crystal	symmetry	theory	cell volume per atom [A^3/atom]	experiment
AlB2-type HfB2	P6/mmm	r2SCAN	9.9	volume = 9.90 Å³/atom (diffraction)